crystal	symmetry	case	functional	remark	result	experiment
MgC2	P42/mnm	(110) surface, 11.1 Å film	HSE06	-	theoretical min. direct gap 3.803 eV	-
monoclinic BiCuSrS₃(010) surface	P2₁/m	thickness t = 5.9 Å	vdW-DF2	-	theoretical min. direct gap 0.719 eV	-
rhombohedral TiSiC₂	R3m	-	HSE06	-	theoretical min. direct gap 1.912 eV	-
PbCdOCl2	P21/c	(010) surface, 18.1 Å film	HSEsol	-	theoretical min. direct gap 4.425 eV	-
hexagonal K₆AsBi(112̄0) surface	P6̄m2	thickness t = 8.9 Å	HISS	-	theoretical min. direct gap 0.183 eV	-
rhombohedral GaInO₂(112̄0) surface	R3̄m	thickness t = 9.0 Å	r2SCAN	doubtful: the gap is so narrow that the bands may be crossed or inverted	theoretical min. direct gap 0.684 eV	-
AlGaN2	P3m1	(11-20) surface, 6.3 Å film	HSE06@PBE	-	theoretical min. direct gap 3.505 eV	-
magnesium bismuthide	-	(0001)-oriented film, roughly 14 Å in thickness, outermost Bi sites occupied by Sb	HSE06	-	theoretical min. direct gap 0.771 eV	-
monoclinic TlKS(100) surface	P2₁/m	thickness t = 16.7 Å	vdW-DF3-opt1	-	theoretical min. direct gap 1.644 eV	-
monoclinic ZnLiKO₂(100) surface	C2/m	thickness t = 9.3 Å	HISS	-	theoretical min. direct gap 3.406 eV	-
In2HfO5	Cmcm	(001) surface, 5.4 Å film	HISS+SOC	-	theoretical min. direct gap 3.727 eV	-
trigonal IrNaS₂(101̄0) surface	P3̄m1	thickness t = 6.3 Å	r2SCAN	-	theoretical min. direct gap 0.345 eV	-
orthorhombic CdMg₂S₂Se(100) surface	Cmc2₁	thickness t = 12.3 Å	HISS	-	theoretical min. direct gap 4.017 eV	-
monoclinic Cd₃Mg₂S₂Se₃	Cm	-	HISS	-	theoretical min. direct gap 2.559 eV; hole effective mass (harmonic mean over directions) 0.577 m_0	-
monoclinic AlScY₂N₄(010) surface	C2/m	thickness t = 8.1 Å	HSEsol	-	theoretical min. direct gap 1.591 eV	-
orthorhombic AlGaAsSb(010) surface	Pmm2	thickness t = 6.3 Å	r2SCAN	-	theoretical min. direct gap 0.805 eV	-
hexagonal lutetium scandate(112̄0) surface	P6₃/mmc	thickness t = 5.3 Å	HSE06	-	theoretical min. direct gap 3.881 eV	-
AsSe2	C2	sheet, 2 layers	HSE06+D3	-	theoretical min. direct gap 2.454 eV	-
tetragonal AlCd₂AgS₄	I4̄2m	-	r²SCAN+D3(BJ)-ATM	-	theoretical min. direct gap 1.888 eV	-
Na3Tl2Br5	C2/m	(100) surface, 18.9 Å film	HSE06	-	theoretical min. direct gap 4.229 eV	-
monoclinic SnSr₂S₃(001) surface	C2/c	thickness t = 11.9 Å	HSEsol	-	theoretical min. direct gap 2.580 eV	-
orthorhombic germania(100) surface	Pna2₁	thickness t = 5.2 Å	HSE06	-	theoretical min. direct gap 5.530 eV	bulk GeO2 (rutile, P42/mnm): band gap = 4.68 eV (10 K, optical absorption)
monoclinic ZnInScSe₃(010) surface	P2₁/m	thickness t = 3.9 Å	HSEsol	-	theoretical min. direct gap 2.782 eV	-
cubic Na₂KP	Fm3̄m	-	HSE12s	-	theoretical min. direct gap 1.679 eV; hole effective mass (harmonic mean over directions) 0.390 m_0	-
SrGeF6	R-3m	(11-20) surface, 10.7 Å film	HSE06	-	theoretical min. direct gap 8.274 eV	-
La2Pd2O5	P42/m	-	HISS	-	theoretical min. direct gap 4.013 eV	-
PbCdSn2Te4	C2/m	(010) surface, 4.4 Å film	HSE06	-	theoretical min. direct gap 1.492 eV	-
orthorhombic ZnMgSe₂(100) surface	Pmn2₁	thickness t = 4.1 Å	HSEsol	-	theoretical min. direct gap 3.726 eV	-
orthorhombic YbCsI₃(001) surface	Pnma	thickness t = 8.3 Å	HSE06	4f levels left out	theoretical min. direct gap 4.830 eV	-
rhombohedral Al₂Ga₂N₃P(112̄0) surface	R3m	thickness t = 6.5 Å	HSE06	-	theoretical min. direct gap 1.957 eV	-
InBiSe2	R3m	(11-20) surface, 4.2 Å film	HSEsol	-	theoretical min. direct gap 2.294 eV	-
monoclinic Cd₂MgO₃(010) surface	Cc	thickness t = 5.2 Å	HISS	-	theoretical min. direct gap 3.460 eV	-